Simulation summary

In experiments on Cu3N (cubic anti-ReO3, Pm-3m), the highest zone-centre phonon is 629.1 cm⁻¹ (film, FTIR reflectivity and transmissivity).
Q: What does MACE-MPA-0 (machine-learned potential) give for cubic Cu<sub>3</sub>N (+0.8% biaxial strain in the (110) plane) (remark: without LO-TO splitting)?
A: The ω<sub>max</sub>(Γ) is 596 cm-1.

Task: estimate the PBEsol result for Pd<sub>4</sub>Se (P-42<sub>1</sub>c) (+1.2% uniaxial strain along [001]) (remark: without LO-TO splitting).
Answer: ω<sub>max</sub>(Γ) 230 cm-1

Q: What does r²SCAN give for PbAuAs (R3m) (remark: without LO-TO splitting)?
A: The ω<sub>max</sub>(Γ) is 255 cm-1.

Q: What does PBEsol give for ordered Mg<sub>0.2</sub>Cd<sub>0.2</sub>Zn<sub>0.6</sub>S (R3m) (-2% biaxial strain in the (0001) plane) (remark: without LO-TO splitting)?
A: The ω<sub>max</sub>(Γ) is 405 cm-1.

Q: What does r²SCAN give for ordered CaAs<sub>0.25</sub>P<sub>2.75</sub> (P1) (remark: without LO-TO splitting)?
A: The ω<sub>max</sub>(Γ) is 472 cm-1.

Task: estimate the PET-OMat-S (machine-learned potential) result for Y2NiZnSi2 (Pmm2) (at 7.5 GPa) (remark: doubtful: it relaxed to a cell whose proportions differ from the given one's by over 8%; without LO-TO splitting).
Answer: ω<sub>max</sub>(Γ) 380 cm-1

Task: estimate the PBEsol result for ordered Zr<sub>0.5</sub>Ti<sub>0.5</sub>GeO<sub>4</sub> (Immm) (remark: without LO-TO splitting).
Answer: ω<sub>max</sub>(Γ) 805 cm-1

Q: What does PET-OMat-S (machine-learned potential) give for Ni3AuSn2 (P-3m1) (remark: without LO-TO splitting)?
A: The ω<sub>max</sub>(Γ) is 209 cm-1.

Q: What does PBEsol give for CaC2-type YC<sub>2</sub> (remark: without LO-TO splitting)?
A: The ω<sub>max</sub>(Γ) is 1644 cm-1.

Task: estimate the MACE-MPA-0 (machine-learned potential) result for Al<sub>3</sub>InN<sub>3</sub>As (R3m) (-0.75% biaxial strain in the (0001) plane) (remark: without LO-TO splitting).
Answer: ω<sub>max</sub>(Γ) 711 cm-1

Task: estimate the HSE06 result for Pt<sub>3</sub>Ca<sub>2</sub>Si (R-3m) (remark: without LO-TO splitting).
Answer: ω<sub>max</sub>(Γ) 262 cm-1

Q: What does HSE06 give for HgBaAsH (P4/nmm) (remark: doubtful: it relaxed to a cell whose proportions differ from the given one's by over 8%; without LO-TO splitting)?
A: The ω<sub>max</sub>(Γ) is 766 cm-1.

Q: What does HSE06 give for Rb2SrMgBi2 (P-4m2) (remark: without LO-TO splitting)?
A: The ω<sub>max</sub>(Γ) is 179 cm-1.

Task: estimate the rVV10 result for HfSeTe (P3m1) (at 6 GPa) (remark: without LO-TO splitting).
Answer: ω<sub>max</sub>(Γ) 223 cm-1

Q: What does LDA give for L12 Rh<sub>3</sub>Ta (Pm-3m) (-1.2% uniaxial strain along [001]) (remark: without LO-TO splitting)?
A: The ω<sub>max</sub>(Γ) is 236 cm-1.

Q: What does MACE-MPA-0 (machine-learned potential) give for Lu<sub>2</sub>Ba<sub>3</sub>O<sub>7</sub> (I4/mmm) (remark: without LO-TO splitting)?
A: The ω<sub>max</sub>(Γ) is 526 cm-1.